Computed values

Compound & Symmetry & Theory & B_0 [GPa] & measured \\
\hline
NaBi2InO6 & R3 & r2SCAN & 106 & - \\
EuTiN₂ & R3̄m & r2SCAN & 192 & - \\
tricalcium uranate & P2₁/c & r2SCAN & 113 & - \\
ThTe & Pm-3m & r2SCAN & 87 & bulk modulus = 102 GPa (high-pressure X-ray diffraction) \\
SrH2 & Fm-3m & r2SCAN & 37 & SrH2 (P63/mmc): bulk modulus = 42.4 GPa (extrapolated to zero pressure from above about 7 GPa, at room temperature, by x-ray diffraction under compression, on a powder) \\
SrLa₄Ti₄O₁₅ & P3̄c1 & r2SCAN & 170 & - \\
rhombohedral barium titanate & - & r2SCAN+rVV10 & 124 & bulk modulus = 124 GPa (rhombohedral perovskite, 175 K, high-pressure neutron powder diffraction) \\
alpha-PbO2-type zinc fluoride & - & r2SCAN & 110 & ZnF2 (rutile, P42/mnm): bulk modulus = 109.57 GPa (298 K, isothermal, Hill average of single-crystal constants, ultrasonic pulse) \\
AuInS₂ & R3̄m & r2SCAN & 68 & - \\
GdFeCo₂B₂ & Cmmm & r2SCAN & 180 & - \\
LiAgBr₂ & I4̄2d & r2SCAN+rVV10 & 26 & - \\
ordered Cs₀.₅Rb₀.₅N₃ & P4/mcc & r2SCAN & 19 & - \\
NaAlTe₂ & Pna2₁ & r2SCAN+rVV10 & 19 & - \\
Na₂HgSiS₄ & I4̄ & r2SCAN+rVV10 & 34 & - \\
La₂ZnSnO₆ & P2₁/c & r2SCAN & 155 & - \\
Pd2CuBe & Fm-3m & PBEsol & 191 & - \\
SrHgCd & P6₃/mmc & r2SCAN & 36 & - \\
MgInGaO₄ & R3m & r2SCAN & 169 & - \\
Gd3Co7Ni2B6 & Cmmm & r2SCAN & 202 & - \\
CaSn & Cmcm & r2SCAN & 42 & - \\
hexagonal Al₄SiC₄ & - & r2SCAN & 180 & bulk modulus = 182 GPa (powder, 295 K, energy-dispersive synchrotron X-ray diffraction to 6 GPa) \\